Computed values

CrNi5 (P4/mmm), (110) surface, 5.2 Å film / MEAM (force field) / surface energy: 1.9 J/m²
Ti2TeSe6, sheet / HSE06 / electron affinity: 4.9 eV
SrZn2Sb2O8 (P-3) / MACE-MPA-0 (machine-learned potential) / elastic constant C44: 11.84 GPa / highest zone-centre vibration of the computed cell: 890.0 cm⁻¹ / Poisson's ratio (Hill average): 0.379 / longitudinal speed of sound in a polycrystal: 4.619 km/s / transverse speed of sound in a polycrystal: 2.042 km/s / elastic Debye temperature: 262.4 K
Ca3Ga4Al2 (C2/m), neutral calcium vacancy defect (12-fold site), 27-atom supercell, elemental reference states / LDA (remark: doubtful: it includes the strain energy of another functional's geometry) / formation energy: 2.8 eV
MnN (I4/m) / LDA / density of states within about 0.2 eV of the Fermi level: 0.713 states/eV per atom
CaB2NbO6 (R-3), neutral B vacancy, 40-atom cell / r2SCAN / density of states within about 0.4 eV of the Fermi level: 0.383 states/eV per atom
TiSn2S6 (R-3), sheet, 1L nanosheet / rev-vdW-DF2 / cleavage energy: 0.3 J/m²
Co2FeSi (Fm-3m), germanium on the cobalt site, 1 out of 16 / r2SCAN / lattice constant a: 5.636 Å / mean distance from the doped site to its 8 nearest neighbours: 2.520 Å / change in volume per atom: 1.983 %
(110) TiWN surface (I41md), slab thickness = 7.4 Å / PBEsol / work function: 3.7 eV
CaRh2Ge2 (I4/mmm), neutral germanium vacancy defect, 25-atom supercell, elemental reference states / HSE06 (remark: doubtful: it includes the strain energy of another functional's geometry) / formation energy: 3.2 eV
GeSi4C2 (Cm), neutral silicon vacancy defect (site 4 of 8), periodic cell with 42 atoms / HSE06 / density of states within about 0.4 eV of the Fermi level: 0.124 states/eV per atom
ScHfIrCo (F-43m), neutral antisite cobalt on the scandium sublattice, periodic cell with 32 atoms / PBEsol / density of states within about 0.4 eV of the Fermi level: 0.661 states/eV per atom / spin polarisation near the Fermi level: -8.91 % / net spin moment of the cell: 8.661 μB / largest spin moment on one atom: 1.728 μB
(100) CaAuCuGe2 surface (I-4m2), slab thickness = 8.5 Å / HSE03 (remark: doubtful: it includes the strain energy of another functional's geometry) / surface energy: 0.9 J/m²
ordered Mg0.25Hg0.25Zn0.5S (I-42m), copper on the mercury site, 1 out of 4 / r2SCAN (remark: doubtful: the moment doesn't fit the electron count, so bands are partly filled on this k-mesh) / net spin moment of the cell: 0.833 μB / largest spin moment on one atom: 0.351 μB
AuSn (Pnma), (100) surface, 4.3 Å film / LDA (remark: doubtful) / work function: 4.6 eV
Ta4Pd (Fmmm), (010) surface, 9.0 Å film / PET-OMat-S (machine-learned potential) / surface energy: 2.2 J/m²
NbRh (P2/m), Co substituting for Rh (site 2 of 2), 1 in 12 / r2SCAN+SOC / density of states within about 0.4 eV of the Fermi level: 0.907 states/eV per atom
(010) Ru5Rh surface (Cm), slab thickness = 4.0 Å / HSE06 (remark: doubtful: it includes the strain energy of another functional's geometry) / surface energy: 3.3 J/m²
Ba3ScTi2O9 (P-3m1), neutral titanium vacancy defect, 30-atom supercell, elemental reference states / r2SCAN / formation energy: 15.3 eV
La2Rh2Ga (Cmce) / r2SCAN / lattice constant a: 5.978 Å / lattice constant b: 10.25 Å / lattice constant c: 7.199 Å / density: 8.335 g/cm³ / mean distance to the nearest neighbour: 2.705 Å / shortest distance between two atoms: 2.552 Å; vs observed: a = 5.925, b = 9.84, c = 7.502 Å (single crystal, 295 K, single-crystal X-ray diffraction, on the paper's own axes)
(110) Ag8Ga surface (I4/mmm), slab thickness = 12.1 Å / r2SCAN+SOC / work function: 4.1 eV
Ni3Sn (P63/mmc), Lu substituting for Sn, 1 in 6 / r2SCAN / density of states within about 0.4 eV of the Fermi level: 0.828 states/eV per atom
Cu3AgIn4Te8 (Cm) / PBEsol / volume: 31 Å³ per atom
Ni4Si (I4/m) / HSEsol / calculated band gap: 0.0 eV
(001) α-cristobalite GeO2 surface, slab thickness = 10.8 Å / LDA / ionization energy: 8.3 eV
In3Ga3SSe5, sheet / r2SCAN+rVV10 (remark: doubtful) / ionization energy: 6.1 eV
MgSc2Al9 (P4/mmm) / r2SCAN+SOC / density of states within about 0.4 eV of the Fermi level: 0.350 states/eV per atom
(11-20) Zr4RuAlC2 surface (P-6m2), slab thickness = 6.5 Å / LDA / work function: 2.9 eV
(010) ordered Cd0.2Hg0.8S0.2Se0.8 surface (Imm2), slab thickness = 8.6 Å / LDA (remark: doubtful: it includes the strain energy of another functional's geometry) / surface energy: 0.4 J/m²
ordered Na0.5Li0.5HS (C2), neutral sulfur vacancy defect, periodic cell with 24 atoms / HISS / calculated widest gap near the Fermi level: 5.063 eV / calculated gap between filled and empty levels: 5.063 eV
ZrSi2 (C2/c), bismuth on the silicon site (next to 4 Si and 4 Zr), 1 out of 20 / OFR2 (remark: doubtful: it includes the strain energy of another functional's geometry) / substitution energy: 1.6 eV
ZrSn2S3Se3 (P3m1), arsenic on the sulfur site (site 3 of 3), 1 out of 12 / SevenNet-0+D3(BJ) (machine-learned potential) / substitution energy: 1.0 eV